First-principles data

[HSE06@PBE] GaAl3O6 (space group #146), [11-20], [1-100] shear strain component = +4.5%: calculated band gap = 6.55 eV; vs observed: GaAl3O6 (alloy, R-3c): band gap = 7.88 eV (film, XPS energy-loss onset)
[DFT (r2SCAN)] α-quartz SiO2 (space group #154), (0001) plane strained biaxially by +1%: cell volume per atom = 12.9 Å^3/atom; vs observed: unstrained SiO2 (P3221): volume = 13.03 Å³/atom (diffraction)
[DFT (LDA)] SrCaSn2O6 (space group Imm2): cell volume per atom = 12.6 Å^3/atom
[PET-MAD-S 1.6 (machine-learned potential)] ScYAl2N4 (space group #10) (remark: without LO-TO splitting): ω_max(Γ) = 720 cm-1
[DFT (LDA)] InScZnO4 (space group #160) (remark: without LO-TO splitting): ω_max(Γ) = 654 cm-1
[DFT-PBE] orthorhombic CaCl2 (space group Pnnm), -2.4% biaxial strain in the (010) plane: static relative permittivity = 7.1; vs observed: unstrained CaCl2 (deformed rutile, Pnnm): static permittivity = 10.5
[PW91] GeSn3O4, nanosheet: E_vac − E_VBM = 5.41 eV
[PW91] CoCu2Al6 (space group #139), under 3 GPa: cell volume per atom = 15.5 Å^3/atom
[GFN1-xTB (tight binding)] InB7N4P4 (space group #25) (remark: doubtful: so small a gap may close between the k-points): calculated band gap = 0.09 eV
[PW91] MgCuPCl (space group #25), -1.5% axial strain in the [100] direction: D(E) averaged from about 0.2 eV below to about 0.2 eV above EF = 0.238 states/eV per atom, average vF = 4.725 10⁵ m/s, E_strained − E_unstrained = 0.682 meV atom⁻¹, stress along the uniaxial loading direction (positive for tension) = -0.701 GPa
[DFT-PBE] hexagonal WO3 (space group P6/mmm): polycrystalline shear wave velocity = 4.247 km s⁻¹, Debye temperature derived from elastic moduli = 564.6 K; vs observed: WO3 (phase not stated): Debye temperature = 380 K (1 to 55 K, calorimetric, heat capacity)
[PET-OMat-S (machine-learned potential)] SnGeTe2 (space group #123): cell volume per atom = 30.1 Å^3/atom
[PET-MAD-S 1.6 (machine-learned potential)] wurtzite GaN (space group P63mc): cell volume per atom = 11.4 Å^3/atom; vs observed: volume = 11.52 Å³/atom (diffraction)
[DFT (LDA)] IrHf2NbO8 (space group #35), -1.2% axial strain in the [100] direction: lattice parameter along the a axis = 6.600 Å, unit-cell edge length b = 6.708 Å, unit-cell parameter c = 6.229 Å, ρ_calc = 9.274 g/cm^3, mean nearest-neighbor separation = 1.992 Å, shortest center-to-vertex distance in the Hf coordination polyhedron = 2.026 Å
[MACE-MPA-0 (machine-learned potential)] Ca2HfZrO6 (space group #123) (remark: without LO-TO splitting): ω_max(Γ) = 828 cm-1
[PW91] Fe2Cu2InAl (space group #187): total DOS at the Fermi energy = 0.992 states/eV per atom, spin polarisation near the Fermi level = -64.49 %, largest local magnetic moment (spin contribution) = 2.326 Bohr magnetons